Computed values

| Formula | Symmetry | Theory | Remark | Result | lab value |
|---|---|---|---|---|---|
| SrLuRuH5 | Imm2 | HSE06 | - | computed E$_g$ 1.00 eV | - |
| 1T-ZrTe$_2$ | - | r2SCAN | - | computed E$_g$ 0.00 eV | - |
| Cs$_2$KGaF$_6$ | Fm$\bar{3}$m | r2SCAN | without LO-TO splitting | ω$_{max}$(Γ) 523 cm^-1 | - |
| cubic CsPbI$_3$ | - | r2SCAN+rVV10 | - | volume per atom 49.3 Å3/atom | CsPbI3 (Pnma): volume = 44.51 Å³/atom (295 K, diffraction) |
| RbCl3 | I4/mcm | r2SCAN | - | mean refractive index change per unit pressure 77.40 10⁻³ per GPa; maximum M$_2$ (longitudinal acoustic mode) 282.44 10⁻¹⁵ s³/kg; Brillouin figure (n⁷p²/ρv)_max 4973.7 10⁻⁹ m² s/kg | - |
| LaHfP$_2$ | R$\bar{3}$m | r2SCAN | - | net magnetic moment μ 0.00 μB per atom | - |
| Li$_3$HS | P4/mbm | time-dependent LDA | - | TDDFT principal electron energy-loss peak position 15.9 eV | - |
| Ti$_3$Ir$_2$PdGa$_3$ | P$\bar{6}$2m | r2SCAN | - | density 10.30 g/cm^3; atomisation energy per atom 5.37 eV per atom; density of states at the Fermi energy 0.23 per eV per atom | - |